First-principles data

Task: estimate the DFT-PBE result for Ba3Ti2SnO9 [Amm2, orthorhombic] (uniaxial strain ∥ [001]: +2.4%, transverse dimensions constant).
Answer: calculated band gap E_g 2.41 eV

Task: estimate the MACE-MPA-0 (machine-learned potential) result for Sr2RuPbO6 [P4/mmm, tetragonal].
Answer: V/N 14.3 Å3/atom

Task: estimate the DFT-PBEsol result for TbN [Fm-3m] (remark: doubtful).
Answer: DOS within ~0.2 eV of E_F 1.989 states/eV per atom and degree of spin polarisation around E_F -96.30 %

Task: estimate the DFT (LDA) result for a 2D sheet of GeSe.
Answer: electron affinity χ 4.51 eV

Q: What does PBE+D3 give for wurtzite InN [P63mc, hexagonal]?
A: The V/N is 15.7 Å3/atom.
In the lab, it shows a volume of 15.39 Å³/atom (diffraction).

Task: estimate the r2SCAN+D3(BJ) result for CuBr2 [C2/m, monoclinic] (ε_biax = +1.6% in the (001) plane, all other strains zero).
Answer: DOS within ~0.2 eV of E_F 0.734 states/eV per atom, Fermi velocity averaged over the Fermi surface 3.187 10⁵ m/s, energy relative to the unstrained structure 2.765 meV per atom and mean in-plane stress (negative in compression) 1.175 GPa

Q: What does DFT-PBEsol give for CoNi3O4 [P2/m, monoclinic] (uniaxially strained by +1.5% along [100])?
A: The V/N is 8.8 Å3/atom.

Q: What does DFT-PBE give for HfMo2N3 [P-3m1]?
A: The DOS within ~0.2 eV of E_F is 0.499 states/eV per atom.

Q: What does DFT-PBE give for HfO2 [P42/nmc, tetragonal] (under 7.5 GPa) (remark: without LO-TO splitting)?
A: The top zone-centre optical mode is 680 1/cm.
As measured, HfO2 (monoclinic, P21/c) at ambient pressure has a highest zone-centre phonon of 774 cm⁻¹ (highest Raman-active mode, Raman spectroscopy).

Task: estimate the mBJ result for calcite-type GaBO3 [R-3c] (+3% biaxial strain in the (10-10) plane, other dimensions held) (remark: doubtful).
Answer: hole effective mass (harmonic mean over directions) 2.041 m_e

Q: What does DFT-PBE give for a sheet of WMoS4?
A: The mean in-plane stiffness (2D Young's modulus) is 130.8 N/m.

Task: estimate the DFT-PBE result for Cu3Au-type Ni3Pt.
Answer: θ_D from the mean sound velocity 387.7 K